* BaZnO2 [P3121], -1% uniaxial strain along [0001]: hybrid DFT (HSE06) lattice constant a 5.913 Å, lattice constant c 6.665 Å, density 5.793 g/cm³, mean distance to the nearest neighbour 2.113 Å, shortest distance from Zn to its first shell of neighbours 1.935 Å, longest distance from Zn to its first shell of neighbours 2.028 Å; vs expt.: unstrained BaZnO2 (hexagonal, distorted low-quartz type, P3121): a = 5.886 Å
* C15Bi2O15W3 [P-1], at 0.5 GPa: r2SCAN+rVV10 lattice constant a 6.700 Å, lattice constant b 10.56 Å, density 4.111 g/cm³, mean distance to the nearest neighbour 1.316 Å, shortest distance from O to its first shell of neighbours 1.143 Å, longest distance from O to its first shell of neighbours 1.152 Å; vs expt.: C15Bi2O15W3 (P-1): a = 6.927, b = 10.853, c = 17.25 Å (X-ray diffraction, on the paper's own axes)
* MgSn₃PbSe₅ [Cm, monoclinic], ε_[001] = +1%, uniaxial: hybrid DFT (HSE06) lattice constant a 13.97 Å, lattice constant b 4.195 Å, lattice constant c 10.53 Å, density 6.104 g/cm³, mean distance to the nearest neighbour 2.828 Å, shortest distance from Mg to its first shell of neighbours 2.739 Å
* Nb₂Ru₃IrCo₂ [Pmm2, orthorhombic], 15 GPa: DFT (r2SCAN) lattice constant a 3.734 Å, lattice constant b 3.784 Å, lattice constant c 7.406 Å, density 12.68 g/cm³, mean distance to the nearest neighbour 2.593 Å, shortest distance from Ir to its first shell of neighbours 2.618 Å
* In₄Ga₃P₃As₄ [R3m, rhombohedral], 4.5 GPa: hybrid DFT (HSE06) lattice constant a 4.042 Å, lattice constant c 69.68 Å, density 5.363 g/cm³, mean distance to the nearest neighbour 2.437 Å, shortest distance from As to its first shell of neighbours 2.404 Å, longest distance from As to its first shell of neighbours 2.591 Å
* vanadium(III) chloride [C2/m, monoclinic]: r2SCAN+D3(BJ) lattice constant a 6.006 Å, lattice constant b 10.39 Å, lattice constant c 6.120 Å, density 2.890 g/cm³, mean distance to the nearest neighbour 2.378 Å, β of the conventional cell 108.8 °; vs expt.: VCl3 (R-3): density = 2.82 g/cm³ (293 K, pyknometry)
* K2CdGe [Cmcm]: hybrid DFT (HSE06) lattice constant a 10.62 Å, lattice constant b 8.186 Å, lattice constant c 6.359 Å, density 3.164 g/cm³, mean distance to the nearest neighbour 3.118 Å, shortest distance from K to its first shell of neighbours 3.615 Å
* Nb₃Ru₄In [R3̄m, rhombohedral], +1.5% equibiaxial strain in (0001): DFT (r2SCAN) lattice constant a 4.539 Å, lattice constant c 21.71 Å, density 10.26 g/cm³, mean distance to the nearest neighbour 2.661 Å, shortest distance from Nb to its first shell of neighbours 2.626 Å, longest distance from Nb to its first shell of neighbours 3.203 Å
* YSc₄Ir₅ [P4/mmm, tetragonal]: DFT (r2SCAN) lattice constant a 3.186 Å, lattice constant c 17.01 Å, density 11.82 g/cm³, mean distance to the nearest neighbour 2.796 Å
* Co₆TiSi₄ [P6̄m2, hexagonal], 4 GPa: DFT (r2SCAN) lattice constant a 6.418 Å, lattice constant c 3.451 Å, density 6.930 g/cm³, mean distance to the nearest neighbour 2.261 Å, shortest distance from Co to its first shell of neighbours 2.198 Å, longest distance from Co to its first shell of neighbours 2.817 Å
* ZrNiGe [Pnma, orthorhombic], ε_[100] = +1%, uniaxial: DFT (r2SCAN) lattice constant a 6.625 Å, lattice constant b 3.867 Å, lattice constant c 7.316 Å, density 7.887 g/cm³, mean distance to the nearest neighbour 2.521 Å, shortest distance from Ni to its first shell of neighbours 2.403 Å; vs expt.: ZrNiGe (Pnma): a = 6.553, b = 3.883, c = 7.36 Å (quoted from experiment, on the paper's own axes)
* SnZnGe2O6 [R3]: r2SCAN+rVV10 lattice constant a 4.994 Å, lattice constant c 18.94 Å, density 5.180 g/cm³, mean distance to the nearest neighbour 1.921 Å